Computed values

* hexagonal MgB2: PBEsol volume 9 Å³/atom; vs lab value: volume 9.68 Å³/atom (diffraction)
* NiAs-type PdSb: PET-OMat-S (machine-learned potential) volume 21 Å³/atom; vs lab value: volume 20.10 Å³/atom (diffraction)
* AlSb, uniaxial [001] strain of +1.5%: PBEsol+SOC volume 30 Å³/atom; vs lab value: unstrained AlSb (F-43m): volume 28.86 Å³/atom (diffraction)
* antifluorite Mg2Si, uniaxial [111] strain of +3%: PBEsol volume 21 Å³/atom; vs lab value: unstrained Mg2Si (Fm-3m): volume 21.34 Å³/atom (diffraction)
* GaAlP2 (P-4m2): PET-OMat-S (machine-learned potential) volume 21 Å³/atom
* rock-salt NbC (Fm-3m), +0.8% biaxial strain in the (001) plane: PET-OMat-S (machine-learned potential) volume 12 Å³/atom; vs lab value: unstrained NbC (Fm-3m): volume 11.16 Å³/atom (diffraction)
* GaAs: PBEsol volume 23 Å³/atom; vs lab value: volume 22.59 Å³/atom (diffraction)
* In2AlNAs2 (I-4m2): PET-MAD-S 1.6 (machine-learned potential) volume 22 Å³/atom
* fcc Ca (Fm-3m): MEAM (force field) volume 43 Å³/atom; vs lab value: volume 43.93 Å³/atom (298 K, diffraction)
* NaNbS2 (P63/mmc), -0.5% uniaxial strain along [0001]: PBEsol volume 17 Å³/atom; vs lab value: unstrained NaNbS2 (P63/mmc): volume 17.81 Å³/atom (diffraction)
* Nb4Al2CN (P-3m1, #164): LDA volume 14 Å³/atom
* beta-Li3N, uniaxial [1-100] strain of -3%: PBE+D4 volume 8 Å³/atom; vs lab value: unstrained Li3N (P6/mmm): volume 11.36 Å³/atom (diffraction)